Computed values

MgTaCo2 (P4/mmm, no. 123), -0.8% biaxial strain in the (001) plane
functional: PBEsol
magnetization M: 0.14 Bohr magnetons per atom

Rb2PdF2Cl2 (Pmm2, no. 25)
functional: PBEsol
remark: without LO-TO splitting
highest optical phonon frequency at Γ: 454 cm⁻¹

SrMg3Ge2 (Pn-3m, no. 224)
functional: PET-OMAD-S (machine-learned potential)
formation energy per atom: -0.21 eV/atom

B2 CoGa, +2% uniaxial strain along [001]
functional: LDA
lowest ω_opt(Γ) (< 0 if imaginary): 248.1 cm⁻¹

Hf4AsSnN2 (P-6m2, no. 187)
functional: OFR2
DOS near EF (about ±0.2 eV): 0.287 states/eV per atom

Hf2SnPtS8 (P3m1, no. 156)
functional: rVV10
formation energy per atom: -1.09 eV/atom

Ta3WSi2 (Fmm2)
functional: r²SCAN+SOC
theoretical band gap: 0.00 eV

B2 PdCu (Pm-3m)
functional: SCAN
DOS near EF (about ±0.2 eV): 0.954 states/eV per atom
⟨vF⟩: 3.218 10⁵ m/s

Ti3MoRu2 (P4/mmm, no. 123)
functional: LAK
remark: doubtful: it includes the strain energy of another functional's geometry
formation energy per atom: -0.57 eV/atom

CaSiN2 (I-42d)
functional: LDA
formation energy per atom: -1.60 eV/atom

KLiO (Cmce, no. 64), +1.5% shear strain between [100] and [010]
functional: GW (G0W0@PBEsol)
theoretical band gap: 4.60 eV

GePb3 (I-42d, no. 122)
functional: HSE06
DOS near EF (about ±0.2 eV): 0.173 states/eV per atom

In4TeSe2S (Cm, no. 8), -3% biaxial strain in the (100) plane
functional: HSE06+D3(BJ)
theoretical smallest valence-to-conduction band gap at the same k-point: 1.690 eV
E(ε) − E(0): 14.93 meV/atom
mean in-plane stress σ∥ (positive = tensile): -2.880 GPa

NaCaAlH6 (F-43m)
functional: AFQMC
cohesive energy: 2.629 eV/atom

NaCaP (P4/nmm)
functional: PBEsol
theoretical smallest valence-to-conduction band gap at the same k-point: 1.330 eV

Ta2TiSi3C6 (P3m1, no. 156)
functional: MACE-MPA-0 (machine-learned potential)
cell volume per atom: 12.3 Å³/atom

NbMoSe3Te (P3m1, no. 156)
functional: r²SCAN+rVV10+SOC
remark: doubtful: a missing or small moment may come from starting with too little spin, or none
DOS near EF (about ±0.2 eV): 0.532 states/eV per atom
largest local spin magnetic moment μ_spin: 0.059 μ_B
magnitude of the largest atomic orbital magnetic moment: 0.001 μ_B

KP3 (I4/mcm, no. 140)
functional: PBEsol
theoretical band gap: 0.82 eV

V2CO (R3m, no. 160)
functional: HSE06
theoretical band gap: 0.00 eV

Be2HgZnSe4 (Cm, no. 8)
functional: PBEsol
orientationally averaged effective hole mass (harmonic average): 0.277 mₑ
shear modulus (VRH average): 29.83 GPa
Hill Young's modulus EH: 77.63 GPa
Poisson's ratio (Hill): 0.301
vL (polycrystal): 4.200 km s⁻¹

Ca2Zn4Si3Ge (Amm2, no. 38)
functional: r2SCAN
ρ: 4.551 g/cm³
mean nearest-neighbour (NN) spacing: 2.585 Å
a-axis lattice constant: 5.961 Å
b: 5.963 Å
unit-cell parameter c: 10.23 Å
average distance from Si to its 5 nearest neighbors: 2.474 Å

Pd2In3 (P-3m1), -1% uniaxial strain along [11-20]
functional: PET-OMat-S (machine-learned potential)
lowest ω_opt(Γ) (< 0 if imaginary): 76.99 cm⁻¹

Zn2GeTe4 (I-42m, no. 121), -1.5% uniaxial strain along [100]
functional: r2SCAN
E(ε) − E(0): 0.736 meV/atom
uniaxial stress (+ tensile, − compressive): -0.503 GPa

B3P2N (Cmcm)
functional: rVV10
formation energy per atom: -0.34 eV/atom

CsRbLi4BiSb (Pmm2, no. 25), at 8 GPa
functional: PBEsol+D3
remark: without LO-TO splitting
highest optical phonon frequency at Γ: 479 cm⁻¹

GaTaSe4 (P2/c, no. 13)
functional: vdW-DF3-opt1
cell volume per atom: 24.0 Å³/atom

Mn2CoGe (F-43m, no. 216), -1% biaxial strain in the (001) plane
functional: HSE06
remark: doubtful: the run may have ended in a false, metastable or unconverged electronic or spin state
magnetization M: 2.25 Bohr magnetons per atom
experiment: unstrained Mn2CoGe (F-43m): saturation moment per atom = 0.7475 μB (polycrystal, 5 K, SQUID)

AlN (Fm-3m)
functional: HSE06
theoretical smallest valence-to-conduction band gap at the same k-point: 7.308 eV
experiment: AlN (F-43m): smallest direct gap = 5.93 eV (film, spectroscopic ellipsometry)

Ga3AlP2As2 (P3m1), +2.4% uniaxial strain along [1-100]
functional: MACE-MPA-0 (machine-learned potential)
cell volume per atom: 22.5 Å³/atom

K2PBr5 (I4mm, no. 107)
functional: r²SCAN+D3(BJ)
remark: without LO-TO splitting
highest optical phonon frequency at Γ: 394 cm⁻¹

In4AsPSb2 (I-4)
functional: r2SCAN
theoretical smallest valence-to-conduction band gap at the same k-point: 0.204 eV

In3Al2N3As2 (R3m, no. 160), at 1.5 GPa
functional: HISS
DOS near EF (about ±0.2 eV): 0.058 states/eV per atom